| Crystal | Space group | Theory | Calculated minimum direct band gap [eV] | experiment |
|---|---|---|---|---|
| Ba2SnZrO6 | P4/mmm, No. 123 | GGA-PBE | 3.659 | BaZr0.5Sn0.5O3 (alloy, Pm-3m): band gap = 4.2 eV (UV-vis diffuse reflectance at room temperature) |